DFT results

## CO2 (Cmce)
r²SCAN+D3(BJ) results
lattice constant a: 5.317 Å
lattice constant b: 4.770 Å
lattice constant c: 6.419 Å
density: 1.796 g/cm³
mean distance to the nearest neighbour: 1.167 Å
measured: CO2 (solid, Pa-3): density = 1.53 g/cm³

## C16H6S6 (C2/c)
r²SCAN+D3(BJ) results
lattice constant a: 33.45 Å
lattice constant b: 3.869 Å
lattice constant c: 11.07 Å
density: 1.845 g/cm³
mean distance to the nearest neighbour: 1.331 Å
β of the conventional cell: 101.0 °
measured: a = 33.689, b = 3.883, c = 11.105 Å (160 K, X-ray diffraction, on the paper's own axes)

## TiRuAl (Amm2), +3% axial strain in the [001] direction
r²SCAN results
lattice constant a: 7.922 Å
lattice constant b: 5.174 Å
lattice constant c: 9.083 Å
density: 6.277 g/cm³
mean distance to the nearest neighbour: 2.574 Å
shortest distance from Ti to its first shell of neighbours: 2.663 Å

## Gd3AlO (P-4m2)
GGA-PBEsol results
lattice constant a: 4.726 Å
lattice constant c: 4.728 Å
density: 8.094 g/cm³
mean distance to the nearest neighbour: 2.558 Å
shortest distance from Al to its first shell of neighbours: 3.338 Å
longest distance from Al to its first shell of neighbours: 3.348 Å